Simulation summary

With TM, we obtain for F6 Pb1 Re1 (R-3m, rhombohedral) a mean electron mass of 2.04 electron masses.
With r2SCAN, we obtain for Co1 Mo1 Nb1 Ru1 (F-43m, cubic) (uniaxially strained by +2.4% along [111]) a density of states within about 0.2 eV of the Fermi level of 0.904 states/eV per atom, a mean Fermi velocity of 3.135 10⁵ m/s, a spin polarisation near the Fermi level of 5.60 % and a largest spin moment on one atom of 1.964 μB.
With r²SCAN+D3(BJ), we obtain for auric chloride (P21/c, monoclinic) ((001) biaxial strain, ε = +2%) a volume of 26.4 Å³ per atom. Measurements on unstrained AuCl3 (P21/c) find a volume of 26.81 Å³/atom (diffraction).
Calculations on Hf1 Nb1 O6 Pb2 (P4/mmm, tetragonal) with SevenNet-0 (machine-learned potential) yield a lowest optical phonon at the zone centre (negative if imaginary) of -81.13 cm⁻¹.
With PBEsol, we obtain for SrPbTeO6 (P312) (remark: without LO-TO splitting) a top optical phonon of 655 cm⁻¹.
Calculations on Co2 Ga2 Se5 (P-3m1, trigonal) with LDA (remark: doubtful) yield a volume of 19.1 Å³ per atom.
With PBEsol, we obtain for FeB-type HfSi (Pnma) an energy of formation of -0.90 eV per atom. In experiments on it, the formation enthalpy is -34 kcal/mol (298 K, listed as formation energy).
Calculations on Cl6 Mn1 Ti1 (R-3, rhombohedral) (sheared by +2.25% between the [11-20] and [0001] axes) with HSE06 yield a mean distance to the nearest neighbour of 2.362 Å, a shortest distance from Ti to its first shell of neighbours of 2.337 Å and a longest distance from Ti to its first shell of neighbours of 2.342 Å.
Calculations on YRu (R-3m) with r2SCAN yield an energy of formation of 0.06 eV per atom.
Calculations on C20H8O2 (P21/c) with rVV10 (remark: doubtful) yield a hole mass (harmonic mean over directions) of 2.687 m_e.
Calculations on S6 Se4 V1 W4 (P3m1, trigonal) with r²SCAN+rVV10 yield a computed band gap of 0.00 eV.
With SevenNet-l3i5 (machine-learned potential), we obtain for Lu3 O1 (P6322, hexagonal) an energy of formation of -1.49 eV per atom.